Computed values

Task: estimate the PET-MAD-S 1.6 (machine-learned potential) result for InN (indium nitride) [P-6m2].
Answer: V/N 13.1 Å³/atom
In the lab, InN (P63mc) shows a volume of 15.39 Å³/atom (diffraction).

Q: What does vdW-DF-C09 give for AuAg2I3 [Cmcm] (remark: doubtful: it relaxed to a cell whose proportions differ from the given one's by over 8%)?
A: The V/N is 27.7 Å³/atom.

Q: What does r2SCAN give for Ti3MoN2 [Imm2] (+1.5% uniaxial strain along [010])?
A: The V/N is 12.6 Å³/atom.

Task: estimate the MACE-MPA-0 (machine-learned potential) result for K3W4O12 (potassium tungsten oxide) [Im-3m] (external pressure of 4 GPa).
Answer: V/N 13.0 Å³/atom